DFT results

- TiReAs2 in Pmc21: DFT-PBEsol volume 15.8 Å³ per atom
- zinc(II) sulfide in Cmcm, orthorhombic: mBEEF hole mass (harmonic mean over directions) 0.447 m_e [lab value: ZnS (wurtzite, P63mc): hole mass 0.6 m_e]
- Zn₄MnSe₄Te in I-4, tetragonal, in the unit cell of Cd₄MnSe₄Te: PBEsol+DMFT largest lasting moment of a d shell in the paramagnet 4.880 μB, largest instantaneous moment of a d shell 4.893 μB
- BaAs in P-6m2, hexagonal, in the unit cell of BaSb: DFT-r2SCAN mean distance to the nearest neighbour 3.115 Å, mean distance from the As site to its first shell of neighbours 2.636 Å
- Zr₂Te in P6₃/mmc, hexagonal: HSE03 volume 24.2 Å³ per atom
- barium nickelate in P6₃mc, hexagonal, biaxially strained by -1% in the (10-10) plane: DFT-r2SCAN volume 13.0 Å³ per atom [lab value: unstrained BaNiO3 (P63mc): volume 13.20 Å³/atom (diffraction)]
- θ-aluminium oxide in C2/m, monoclinic, +1.12% shear deformation between [100] and [010]: WC calculated smallest direct gap 4.724 eV [lab value: unstrained Al2O3 (α, R-3c): band gap 8.8 eV (direct)]
- Sr₃SiSe in Imma, orthorhombic: PBE0 calculated smallest direct gap 1.569 eV
- La4Ni6Rh2SiGe7 in I-42m: DFT-r2SCAN density 7.931 g/cm³, mean distance to the nearest neighbour 2.570 Å, lattice constant a 5.909 Å, lattice constant c 19.79 Å, mean distance from the Rh site to its 4 nearest neighbours 2.466 Å
- Nb₂Co₃Zn₂ in R-3m, rhombohedral, in the ferromagnetic phase: r2SCAN-L formation energy -0.12 eV per atom
- LaMnPtGe2 in I-4m2, -1% biaxial strain in the (001) plane: DFT-r2SCAN density of states within about 0.4 eV of the Fermi level 0.381 states/eV per atom, largest spin moment on one atom 3.933 μB, energy relative to the unstrained cell 2.284 meV/atom, mean in-plane stress, positive in tension -1.833 GPa
- SrMgO4 in C2, +1.5% biaxial strain in the (100) plane: DFT-HSE06 volume 12.5 Å³ per atom
- indium monoxide in Immm, orthorhombic: DFT-r2SCAN mean electron effective mass 0.15 electron masses
- Cs₂NaCoC₆N₆ in Fm-3m, cubic, biaxially strained by +2.4% in the (001) plane: MACE-MPA-0 (machine-learned potential) energy relative to the unstrained cell 3.546 meV/atom, mean in-plane stress, positive in tension 1.075 GPa
- scheelite-type YVO4 in I41/a, at 3 GPa: DFT-r2SCAN volume 11.6 Å³ per atom [lab value: YVO4 (I41/amd) at ambient pressure: volume 13.28 Å³/atom (diffraction)]
- TiPdSi₂ in Pmmm, orthorhombic: DFT-PBEsol lowest optical phonon at the zone centre (negative if imaginary) 88.74 cm⁻¹
- InAl₃AsSb₃ in Pmm2, orthorhombic: SOGGA11 formation energy -0.20 eV per atom
- Sr2InBi5 in I4/mmm: DFT-PBEsol volume 30.5 Å³ per atom
- PtAg3 in I4/mmm: DFT-r2SCAN bulk modulus 136 GPa
- Mn₂Fe₃Ni₂ in I4mm, tetragonal: MACE-MPA-0 (machine-learned potential) formation energy 0.01 eV per atom
- Co2Ni in Pnma: DFT-PBEsol volume 10.4 Å³ per atom
- MnFe₁₄Co in Cmmm, orthorhombic: MEAM (force field) volume 11.7 Å³ per atom
- W₂CrMo in P4/mmm, tetragonal: DFT-r2SCAN density 14.49 g/cm³, mean distance to the nearest neighbour 2.677 Å, lattice constant a 4.368 Å, lattice constant c 3.097 Å, mean distance from the W site to its 8 nearest neighbours 2.677 Å
- ordered Bi₂Se₁.₅Te₁.₅ in R3m, rhombohedral: HSE06+D3 volume 31.6 Å³ per atom